Calculated properties

Calculations on MoGdB3 (P21/m) with DFT-PBE yield an atomic volume of 11.7 Å³/atom.

Calculations on rock-salt copper iodide with r²SCAN+D3 yield an atomic volume of 22.7 Å³/atom. In the lab, CuI (F-43m) shows a volume of 27.74 Å³/atom (diffraction).